First-principles data

* NiFe [R-3m], +0.5% uniaxial strain parallel to [0001]: DFT (PBEsol) atomic volume 11 Å3/atom; vs measured: unstrained NiFe (P4/mmm): volume = 11.49 Å³/atom (diffraction)
* LiNiO2 [Imma]: PET-OMat-S (machine-learned potential) atomic volume 8 Å3/atom
* CoNiCuAl3 [Amm2], under +3% shear between [100] and [001]: DFT (PBEsol) density of states within about 0.2 eV of the Fermi energy 0.439 states/eV per atom, ΔE vs. the undeformed cell 4.097 meV per atom, shear stress τ 3.710 GPa
* pyrite IrO2: DFT (PBEsol) atomic volume 10 Å3/atom; vs measured: IrO2 (P42/mnm): volume = 10.68 Å³/atom (diffraction)
* AgCuNiIn [F-43m]: DFT-LDA computed electronic band gap 0.0 eV
* NaYZr2O6 [Amm2]: r2SCAN+D3(BJ) reciprocal of the direction-averaged inverse hole effective mass 1.689 mₑ
* ordered LiZn0.5Cd0.5P [P-4m2], +2% uniaxial strain parallel to [100]: DFT (PBE) computed lowest direct band-gap energy E_dir 0.869 eV
* ordered Hf0.25Ti0.25Zr0.5Te2, 2D form: DFT (PBEsol) workfunction 5.0 eV